Computed values

formula, symmetry, case, expt., functional, result
AsTe5, P-3m1, -, -, the RPA on the bulk modulus (on r²SCAN's orbitals), bulk modulus by the RPA 55.6 GPa
MnTi2S6 (manganese titanium sulfide), P-3m1, (0001) surface plane, -, DFT-r2SCAN, ionization potential 6.08 eV
ordered CaSe0.25S0.75, Pm-3m, -, -, derived from diffusion Monte Carlo on cohesion (with LDA's fixed nodes) and from the RPA on formation and cohesion (on r²SCAN's orbitals), shortfall of the RPA's cohesive energy 0.21 eV per atom
triiodoborane, P6_3/m, -, -, DFT-HSE06, calculated band gap 3.53 eV
211 MAX phase vanadium aluminium carbide, -, -, "formation enthalpy = -188.3 kJ/mol (298 K, from measured equilibrium temperature)", DFT-r2SCAN, energy of formation -0.59 eV per atom
elpasolite Rb2NaGaF6, -, -, -, AFQMC on cohesion (with the RPA's size correction), cohesive energy by AFQMC 4.18 eV per atom; share of the cohesive energy that comes from correlation 28.7 %
zircon-type LuCrO4, -, -, -, DFT-HSE06, energy of formation -2.53 eV per atom
intermetallic Mn3Al5, P4/mmm, (0 0 1) surface plane, -, DFT-r2SCAN, surface energy 1.34 J/m²
intermetallic CuAuSn, I4/mmm, -, -, DFT-PBEsol, shear modulus 35 GPa; Young's modulus 95 GPa
intermetallic Mg6Fe23, Fm-3m, -, -, DFT-r2SCAN, shear modulus 63 GPa; Young's modulus 161 GPa
BeZnSi2P4, I-4, -, -, derived from r²SCAN and from AFQMC on cohesion (with the RPA's size correction), cohesive energy by AFQMC per volume 0.2239 eV/Å³
NiTi4S8 (nickel titanium sulfide), C2/m, -, -, "PBEsol+DMFT at 600 K with a fixed double counting, paramagnetic", "paramagnet's gap by DMFT 0.0 eV; mass enhancement by DMFT 1.46; electronic heat capacity coefficient γ by DMFT, per formula unit 11.7 mJ/(mol K²); largest instantaneous local moment along one axis by DMFT 1.49 μB; paramagnet's largest lasting local moment along one axis by DMFT 0.36 μB"